{"formula": "ordered In0.5Ga0.5N", "sg": "R3m, rhombohedral", "case": "(0001) in-plane biaxial strain of +2.25%", "xc": "HSE06@PBE", "theoretical bandgap energy [eV]": 1.01, "experimental value": "In0.5Ga0.5N (alloy, wurtzite, P63mc): band gap = 1.75 eV (film, 295 K, optical absorption)"}